crystal  symmetry  case  experimental value  functional  remark  result
La2FeAlO6  I4/m  neutral missing Fe atom (v_Fe), 40-atom cell  -  HSE06 hybrid DFT  not the ground state; doubtful: the run may have ended in a false, metastable or unconverged electronic or spin state  calculated width of the largest electronic gap close to E_F 2.345 eV; calculated ε(lowest unoccupied) − ε(highest occupied) 2.345 eV; total spin moment per cell 6 Bohr magnetons; maximum site-projected spin moment 2.000 Bohr magnetons
PtSSe  Cm  -  -  r2SCAN+D3(BJ)  -  calculated width of the largest electronic gap close to E_F 0.269 eV; calculated ε(lowest unoccupied) − ε(highest occupied) 0.269 eV
2H-GaP  -  Pd-on-Ga substitution (Pd_Ga), 1 in 18  GaP (P63mc): band gap 2.19 eV (nanostructure, film, 10 K, photoluminescence excitation)  HSE06 hybrid DFT  -  calculated width of the largest electronic gap close to E_F 1.403 eV; calculated ε(lowest unoccupied) − ε(highest occupied) 0.000 eV
POF  P21  -  -  Hartree-Fock  -  calculated width of the largest electronic gap close to E_F 12.82 eV; calculated ε(lowest unoccupied) − ε(highest occupied) 12.82 eV
BeCu2SnS4  I-42m  As substituting for S, 1 in 16  -  HSE06 hybrid DFT  -  calculated width of the largest electronic gap close to E_F 0.518 eV; calculated ε(lowest unoccupied) − ε(highest occupied) 0.000 eV
BeCu2Cl4  I-42m  -  -  PBE0  -  calculated width of the largest electronic gap close to E_F 4.785 eV; calculated ε(lowest unoccupied) − ε(highest occupied) 4.785 eV
Cs2LiTlCl6  Fm-3m  Pb-on-Li substitution (Pb_Li), 1 in 4  -  DFT (PBEsol)  -  calculated width of the largest electronic gap close to E_F 1.754 eV; calculated ε(lowest unoccupied) − ε(highest occupied) 0.000 eV
NaRhSe2  R-3m  Co substituting for Rh, 1 in 7  -  mBJ  -  calculated width of the largest electronic gap close to E_F 1.414 eV; calculated ε(lowest unoccupied) − ε(highest occupied) 1.414 eV